{"compound": "CoNi2Al2", "space_group": "I4/mmm", "method": "MACE-MPA-0 (machine-learned potential)", "average volume per atom [Å3/atom]": 11.6}
{"compound": "TiO2", "space_group": "P6422", "method": "LDA", "average volume per atom [Å3/atom]": 19.1, "experiment": "TiO2 (P42/mnm): volume = 10.41 Å³/atom (diffraction)"}
{"compound": "BiCs2PO4", "space_group": "C2", "method": "PBE", "average volume per atom [Å3/atom]": 23.9}
{"compound": "Cs2O6IBr", "space_group": "Cm", "method": "revPBE+D3(BJ)", "average volume per atom [Å3/atom]": 20.5}
{"compound": "tetragonal TiPbO3", "method": "r2SCAN+rVV10", "average volume per atom [Å3/atom]": 12.6, "experiment": "volume = 12.68 Å³/atom (298 K, diffraction)"}
{"compound": "Zn2CdMgO4", "space_group": "P-42m", "method": "SevenNet-0 (machine-learned potential)", "average volume per atom [Å3/atom]": 13.5}
{"compound": "NiPd", "space_group": "R-3m", "system": "(0001) biaxial strain, ε = +2%", "method": "PBEsol", "average volume per atom [Å3/atom]": 13.1}
{"compound": "ordered Ge0.75Si0.25O2", "space_group": "C2/m", "system": "+2% [001] uniaxial strain", "method": "r2SCAN", "average volume per atom [Å3/atom]": 9.0}
{"compound": "InAuO", "space_group": "P4/mmm", "method": "r2SCAN", "remark": "doubtful: it relaxed to a cell whose proportions differ from the given one's by over 8%", "average volume per atom [Å3/atom]": 17.7}
{"compound": "Mo2WHfN4", "space_group": "P2/m", "system": "(100) biaxial strain, ε = +0.5%", "method": "PBE", "average volume per atom [Å3/atom]": 10.6}
{"compound": "Nb5MoN6", "space_group": "Cmmm", "method": "SevenNet-0 (machine-learned potential)", "average volume per atom [Å3/atom]": 11.0}
{"compound": "Al3Sc4N7", "space_group": "Immm", "system": "(001) biaxial strain, ε = -2.4%", "method": "PBEsol", "average volume per atom [Å3/atom]": 9.6}
{"compound": "3C-SiC", "space_group": "F-43m", "system": "at 10 GPa", "method": "WC", "average volume per atom [Å3/atom]": 10.1, "experiment": "SiC (F-43m) at ambient pressure: volume = 10.35 Å³/atom (diffraction)"}
{"compound": "GaMn3N", "space_group": "Pm-3m", "system": "(001) biaxial strain, ε = +1.5%", "method": "MACE-MPA-0 (machine-learned potential)", "average volume per atom [Å3/atom]": 11.2, "experiment": "unstrained GaMn3N (Pm-3m): volume = 11.85 Å³/atom (diffraction)"}
{"compound": "ZnPbSSe", "space_group": "R3m", "method": "rev-vdW-DF2", "average volume per atom [Å3/atom]": 27.8}
{"compound": "PdPtRb4F12", "space_group": "R-3m", "system": "(0001) biaxial strain, ε = -1.6%", "method": "PET-OMat-S (machine-learned potential)", "average volume per atom [Å3/atom]": 18.6}
{"compound": "Sn2Cu3Pd3", "space_group": "Pmm2", "method": "PBE", "average volume per atom [Å3/atom]": 15.9}
{"compound": "SnGeSiO6", "space_group": "P2", "method": "MACE-MPA-0 (machine-learned potential)", "average volume per atom [Å3/atom]": 17.6}
{"compound": "rock-salt SrSe", "space_group": "Fm-3m", "method": "rSCAN", "average volume per atom [Å3/atom]": 30.8, "experiment": "volume = 30.23 Å³/atom (diffraction)"}
{"compound": "VWO5", "space_group": "I4mm", "system": "at 6 GPa", "method": "MACE-MPA-0 (machine-learned potential)", "average volume per atom [Å3/atom]": 16.6}
{"compound": "β-Si3N4", "space_group": "P63/m", "system": "+3.6% biaxial strain in the (0001) plane", "method": "PBEsol", "average volume per atom [Å3/atom]": 11.1, "experiment": "unstrained Si3N4 (P63/m): volume = 10.39 Å³/atom (150 K, diffraction)"}
{"compound": "Pb2Cs2Cl3Br3", "space_group": "P4mm", "system": "at 0.5 GPa", "method": "PET-MAD-S 1.6 (machine-learned potential)", "average volume per atom [Å3/atom]": 38.4}
{"compound": "cubic BaZrO3", "space_group": "Pm-3m", "system": "+1.2% uniaxial strain along [001]", "method": "PBEsol", "average volume per atom [Å3/atom]": 14.8, "experiment": "unstrained BaZrO3 (Pm-3m): volume = 14.73 Å³/atom (diffraction)"}
{"compound": "BiAs3Se2Te4", "space_group": "Imm2", "method": "r2SCAN", "average volume per atom [Å3/atom]": 27.3}